Computed values

According to PET-OMAD-S (machine-learned potential), NbWS2Se2 in Pmm2 (remark: doubtful: it includes the strain energy of another functional's geometry) has a formation energy from the elements of -0.88 eV per atom.

At the DFT (PBE) level, orthorhombic LiFe2ZnAs2 in Pmma, No. 51 (remark: doubtful: it includes the strain energy of another functional's geometry) shows a formation energy from the elements of -0.19 eV per atom.

At the PET-OMAD-S (machine-learned potential) level, CuInAl in Amm2 shows a formation energy from the elements of -0.03 eV per atom.

According to DFT-LDA, orthorhombic LaCu3Ni2 in Cmmm, No. 65 has a formation energy from the elements of -0.19 eV per atom. As measured, LaCu3Ni2 (P6/mmm) has a formation enthalpy of -107.5 kJ/mol (298 K).

At the DFT (PBEsol) level, monoclinic Zr3Si3N8 in Pm, No. 6 shows a formation energy from the elements of -1.18 eV per atom.

According to rev-vdW-DF2, monoclinic Hf2SSe2Te in Pm, No. 6 has a formation energy from the elements of -1.30 eV per atom.

At the DFT-LDA level, InGaPSb in P3m1 (remark: doubtful: it includes the strain energy of another functional's geometry) shows a formation energy from the elements of -0.17 eV per atom.

According to PBEsol+D3(BJ), rhombohedral K4ZnAsP in R3m, No. 160 has a formation energy from the elements of -0.40 eV per atom.

At the vdW-DF-cx level, InGa3PSb3 in Pm shows a formation energy from the elements of -0.11 eV per atom.

According to vdW-DF2, orthorhombic VNbO5 in Pmc21, No. 26 (remark: doubtful: it relaxed to a cell whose proportions differ from the given one's by over 8%) has a formation energy from the elements of -2.72 eV per atom.

According to r2SCAN+D3(BJ), orthorhombic Cd2ZnTe3 in Imm2, No. 44 (remark: doubtful: it includes the strain energy of another functional's geometry) has a formation energy from the elements of -0.52 eV per atom.

At the DFT (PBE) level, orthorhombic YNb5VSn6 in Cmm2, No. 35 shows a formation energy from the elements of -0.29 eV per atom.

According to PET-OMat-S (machine-learned potential), rhombohedral MgZrN2 in R-3m, No. 166 has a formation energy from the elements of -1.44 eV per atom.

According to DFT-LDA, Tl3VSe3S in R3m (remark: doubtful: it includes the strain energy of another functional's geometry) has a formation energy from the elements of -0.49 eV per atom.

According to revPBE, beta-molybdenum disilicide (remark: doubtful: it includes the strain energy of another functional's geometry) has a formation energy from the elements of -0.45 eV per atom. As measured, MoSi2 (I4/mmm) has a formation enthalpy of -132 kJ/mol (298 K, Knudsen effusion).

At the r2SCAN meta-GGA level, trigonal CdHgTe2 in P3m1, No. 156 (remark: doubtful: it includes the strain energy of another functional's geometry) shows a formation energy from the elements of -0.39 eV per atom.

According to DFT (PBE), monoclinic Pt4SiGe3 in Pm, No. 6 (remark: doubtful: it includes the strain energy of another functional's geometry) has a formation energy from the elements of -0.48 eV per atom.

At the DFT-LDA level, cubic RbKNiF6 in F-43m, No. 216 shows a formation energy from the elements of -2.40 eV per atom.

According to r2SCAN+SOC, monoclinic Ru2Ir in C2/m, No. 12 (remark: doubtful: it includes the strain energy of another functional's geometry) has a formation energy from the elements of -0.04 eV per atom.

At the PBE+D3(BJ) level, a 2D sheet of monoclinic Nb2WMoS8 in Cm, No. 8 (1-layer slab) shows a formation energy from the elements of -0.96 eV per atom.

According to SevenNet-0 (machine-learned potential), a sheet of HfZrSeO5 has a formation energy from the elements of -2.27 eV per atom.

According to DFT (PBEsol), trigonal LiCrPBr in P3m1, No. 156 has a formation energy from the elements of -0.63 eV per atom.

At the AM05 level, AlGa3H12 in R-3m shows a formation energy from the elements of 0.15 eV per atom.

According to DFT (PBEsol), IrCo5 in Cmmm has a formation energy from the elements of 0.05 eV per atom.

According to PBE+D3, monoclinic Sn2GeSe6 in C2/m, No. 12 (remark: doubtful: it includes the strain energy of another functional's geometry) has a formation energy from the elements of -0.27 eV per atom.

According to DFT (PBEsol), trigonal Sn3C2Ge in P3m1, No. 156 has a formation energy from the elements of 0.73 eV per atom.

According to DFT (PBE), monoclinic IrPd2NiGe2 in P21/m, No. 11 has a formation energy from the elements of -0.37 eV per atom.

According to rev-vdW-DF2, triclinic Cu2ZnSnSeS3 in P1, No. 1 has a formation energy from the elements of -0.49 eV per atom.

According to PET-OMat-S (machine-learned potential), TiTaSiGe in Pmmn has a formation energy from the elements of -0.34 eV per atom.

According to DFT (PBE), hexagonal HfWN2 in P-6m2, No. 187 has a formation energy from the elements of -0.89 eV per atom.

According to DFT (PBEsol), monoclinic Sc3InAlN5 in Cm, No. 8 has a formation energy from the elements of -1.41 eV per atom.

According to PET-OMAD-S (machine-learned potential), a sheet of β-GaS in P63/mmc (1 layer) (remark: doubtful: it includes the strain energy of another functional's geometry) has a formation energy from the elements of -0.66 eV per atom.